Computed values

1. Ni₂PAsS₂ in P2₁: PET-OMat-S (machine-learned potential) V/N 14.8 Å3/atom
2. PbGe₂C in P6̄m2, (112̄0) face, 7.9-Å-thick slab: LDA work function φ 4.21 eV
3. Ba₄Mg₂In₂Si₃Ge in Fmm2, neutral missing indium atom, 24-atom simulation cell: PBEsol average nearest-neighbor outward relaxation at the defect site 0.010 Å, maximum host-atom displacement 0.236 Å
4. TiGeSi in C2/c, (001) surface, 4.3 Å film: PBE average nearest-neighbor distance 2.528 Å, separation of the film's two opposite outermost atomic planes 2.448 Å, shortest interatomic distance d_min 2.412 Å
5. YSc2AlN4 in Cm: PBEsol calculated maximum gap around the Fermi energy 0.286 eV, calculated occupied-unoccupied gap 0.286 eV
6. Zr₂O₃Se in Pmm2, niobium incorporated on the zirconium sublattice (next to 6 O), 1-in-8 replacement: PBE calculated maximum gap around the Fermi energy 1.322 eV, calculated occupied-unoccupied gap 0.000 eV
7. WGeSi in P4/nmm, neutral hydrogen interstitial, 24-atom simulation cell: PBEsol density of electronic states g(E) within roughly 0.4 eV on either side of the Fermi level 0.196 states/eV per atom
8. ordered CdTe₀.₂₅Se₀.₇₅ in P4̄3m, neutral missing tellurium atom, relative to the pure elements, supercell of 32 atoms: vdW-DF2 (remark: doubtful: it includes the strain energy of another functional's geometry) formation enthalpy 0.49 eV
9. SnSiO4 in Cmmm, (010) surface, 9.7 Å film: PBE0@PBE ionization potential (IP) 8.69 eV
10. CdCuGe in Ima2: PBE (remark: doubtful: it includes the strain energy of another functional's geometry) ΔH_f 0.13 eV atom⁻¹
11. ilmenite-type LiNbO3 in R-3: r2SCAN+D3(BJ) ΔH_f -2.78 eV atom⁻¹ [lab value: LiNbO3 (rhombohedral, R3c): formation enthalpy = -1342 kJ/mol (powder, 298 K, oxide melt solution calorimetry with thermochemical cycle)]
12. PdTe₂ in P3̄m1: MACE-MPA-0 (machine-learned potential) V/N 25.4 Å3/atom [lab value: volume = 23.90 Å³/atom (113 K, diffraction)]
13. Sn₃STe₂ in P3̄m1, (101̄0) face, 15.0-Å-thick slab: r²SCAN (remark: doubtful: it includes the strain energy of another functional's geometry) E_surf 0.24 J/m^2
14. Sc₂InGaN₄ in Pmm2, carbon incorporated on the nitrogen sublattice (site 1 of 4), 1-in-16 replacement: PBE (remark: doubtful) net spin magnetic moment per cell 0.461 Bohr magnetons, maximum atom-resolved spin moment 0.075 Bohr magnetons
15. CsKHCl in P4mm, neutral missing cesium atom, 32-atom simulation cell: PBEsol net spin magnetic moment per cell 1 Bohr magnetons, maximum atom-resolved spin moment 0.128 Bohr magnetons
16. ordered Cd₀.₅Zn₀.₅S in P3m1, (112̄0) face, 5.9-Å-thick slab: PBEsol ionization potential (IP) 6.11 eV